Zn₂MnS₃ (I4̄m2) / DFT-PBEsol / volumetric mass density: 4.038 g/cm³ / mean nearest-neighbour (NN) spacing: 2.321 Å / a-axis lattice constant: 3.768 Å / c-axis lattice parameter: 16.33 Å / Zn-site bond length averaged over the 4 nearest neighbours: 2.318 Å
AlGaAg₂O₄ (C2/m) / DFT-PBEsol / volumetric mass density: 7.200 g/cm³ / mean nearest-neighbour (NN) spacing: 2.065 Å / a-axis lattice constant: 11.84 Å / b-axis length: 2.885 Å / c-axis lattice parameter: 5.085 Å / conventional unit cell angle β: 91.43 °
Rb2PbGeO4 (C2) / DFT (r2SCAN) / volumetric mass density: 4.992 g/cm³ / mean nearest-neighbour (NN) spacing: 2.120 Å / a-axis lattice constant: 7.590 Å / b-axis length: 9.019 Å / c-axis lattice parameter: 5.785 Å / conventional unit cell angle β: 120.1 °
Sn₃C (P3m1) / DFT-PBE / volumetric mass density: 6.285 g/cm³ / mean nearest-neighbour (NN) spacing: 2.377 Å / a-axis lattice constant: 3.473 Å / c-axis lattice parameter: 9.312 Å / C-site bond length averaged over the 4 nearest neighbours: 2.171 Å
ZrTiGeSi3 (C2) / DFT-PBE / volumetric mass density: 5.136 g/cm³ / mean nearest-neighbour (NN) spacing: 2.632 Å / a-axis lattice constant: 5.018 Å / b-axis length: 8.597 Å / c-axis lattice parameter: 5.095 Å / conventional unit cell angle β: 119.5 °
ZnMgSi₄O₁₀ (Amm2) / DFT-PBE / volumetric mass density: 3.820 g/cm³ / mean nearest-neighbour (NN) spacing: 1.747 Å / a-axis lattice constant: 9.791 Å / b-axis length: 3.194 Å / c-axis lattice parameter: 10.07 Å / Si-site bond length averaged over the 6 nearest neighbours: 1.899 Å
Mo6NiRh (Pm-3), -1% biaxial strain in the (110) plane / DFT-PBE / volumetric mass density: 10.28 g/cm³ / mean nearest-neighbour (NN) spacing: 2.509 Å / shortest Ni–neighbor distance in the first coordination shell: 2.732 Å / distance from nickel to the furthest atom in its first coordination sphere: 2.763 Å / lattice strain Δd/d0 of the (110) planes: 1.036 %
Pd₂PtCoSi₄ (Pm) / DFT-PBE / volumetric mass density: 8.428 g/cm³ / mean nearest-neighbour (NN) spacing: 2.375 Å / a-axis lattice constant: 5.511 Å / b-axis length: 3.448 Å / c-axis lattice parameter: 6.007 Å / conventional unit cell angle β: 90.52 °
Al₂GaInSb₄ (P1), P1 ordering, 58% unlike pairs / DFT-PBE / volumetric mass density: 4.766 g/cm³ / mean nearest-neighbour (NN) spacing: 2.714 Å / a-axis lattice constant: 7.736 Å / b-axis length: 8.945 Å / c-axis lattice parameter: 8.948 Å
SnCdF₆ (R3̄) / DFT-PBE / volumetric mass density: 4.296 g/cm³ / mean nearest-neighbour (NN) spacing: 2.037 Å / a-axis lattice constant: 5.579 Å / c-axis lattice parameter: 14.85 Å / Cd-site bond length averaged over the 6 nearest neighbours: 2.261 Å [experimental value: a = 5.37, c = 14.47 Å (diffraction)]
HfNb3O8 (Cm) / DFT-PBEsol / volumetric mass density: 6.095 g/cm³ / mean nearest-neighbour (NN) spacing: 1.964 Å / a-axis lattice constant: 12.10 Å / b-axis length: 4.078 Å / c-axis lattice parameter: 6.703 Å / conventional unit cell angle β: 105.3 °
MgP₂Cr₂O₁₀ (P1) / DFT-PBE / volumetric mass density: 3.431 g/cm³ / mean nearest-neighbour (NN) spacing: 1.636 Å / a-axis lattice constant: 5.229 Å / b-axis length: 5.323 Å / c-axis lattice parameter: 6.879 Å / Cr-site bond length averaged over the 6 nearest neighbours: 1.921 Å